Calculated properties

1. HfNb₃P₄ (space group Pm3̄m, No. 221): PBEsol lowest ω_opt(Γ) (< 0 if imaginary) -98.11 cm^-1
2. HgGaAlSeTe₃ (space group P1, No. 1): mBEEF E_form -0.48 eV/atom
3. Nb₅Pb (space group Cmmm, No. 65): r2SCAN+SOC calculated energy band gap 0.00 eV
4. Ti₂V₂C₃N (space group Cmmm, No. 65): r²SCAN mean atomic volume 9.4 Å³ per atom
5. Sc₃Rh₂In₃ (space group P6̄2m, No. 189): PBEsol E_form -0.70 eV/atom
6. Ba₂TlTaO₆ (space group Fm3̄m, No. 225): PBEsol mean atomic volume 14.8 Å³ per atom
7. TiTaNb₂ (space group F4̄3m, No. 216): PBEsol lowest ω_opt(Γ) (< 0 if imaginary) 107.6 cm^-1
8. SrCd₃S₄ (space group P4/mmm, No. 123): r²SCAN average electron effective mass 0.22 m_0
9. Ge₅SnS₄Se₂ (space group P3̄m1, No. 164): HISS calculated smallest valence-to-conduction band gap at the same k-point 0.282 eV
10. La₃N₂ (space group R3̄m, No. 166), lattice fixed to that of Y₃N₂: rVV10 lowest ω_opt(Γ) (< 0 if imaginary) 90.73 cm^-1
11. CaLi₂SiSTe₃ (space group Cm, No. 8): HSE06 average electron effective mass 0.38 m_0
12. SrCa₂O₃ (space group P3̄m1, No. 164): MACE-MPA-0+D3(BJ) (machine-learned potential) lowest ω_opt(Γ) (< 0 if imaginary) 121.1 cm^-1
13. NaSnAs (space group P6₃mc, No. 186): HSE06+D3(BJ) calculated energy band gap 0.62 eV [experimental value: band gap 0.65 eV (powder, diffuse reflectance)]
14. RbCrS₂ (space group R3m, No. 160), biaxial ε_∥ = -1%, (101̄0) plane: HSE06 magnetic moment per atom 0.75 μ_B/atom
15. Sn₄SSe₃ (space group R3̄m, No. 166), -1.2% uniaxial strain parallel to [11̄00]: LC-ωPBE+SOC (remark: doubtful: the cells may be in different spin or electronic states, so their differences needn't come from the stated change) E(ε) − E(0) 5.930 meV/atom, uniaxial stress (tension positive) -0.708 GPa
16. InGa₃As₂Sb₂ (space group R3m, No. 160), biaxial ε_∥ = +3%, (112̄0) plane: PBEsol mean atomic volume 28.0 Å³ per atom